orthorhombic-I HfO2 (Pbca) (+0.8% biaxial strain in the (001) plane) was studied in PBEsol, where its calculated band gap E_g equals 3.92 eV. Experimentally, unstrained HfO2 (monoclinic, P21/c) has a band gap of 6.0 eV (approximate).
MgSc2GeO6 (P21/c) was studied in HSE06, where its calculated band gap E_g equals 6.31 eV.
KNaNiF4 (I4mm) was studied in rev-vdW-DF2+U, where its calculated band gap E_g equals 3.95 eV.
rhombohedral sodium bismuth sulfide (NaBiS2) (R-3m) (biaxially strained by +0.8% in the (0001) plane) was studied in LDA, where its calculated band gap E_g equals 1.32 eV. Measurements on NaBiS2 (alloy, Fm-3m) find a band gap of 1.4 eV (nanostructure, optical absorption).
Within r2SCAN, tetragonal GeHfO8SiZr (I-4) (uniaxially strained by -0.8% along [001]) is found to have a calculated band gap E_g of 4.96 eV.
orthorhombic O4VW (Cmmm) (FM ordering) was studied in vdW-DF2, where its calculated band gap E_g equals 0.00 eV.
Within PBE, trigonal HgMgTe2 (P3m1) is found to have a calculated band gap E_g of 0.23 eV.
Within r2SCAN, trigonal Mg3SeSi (P3m1) is found to have a calculated band gap E_g of 0.21 eV.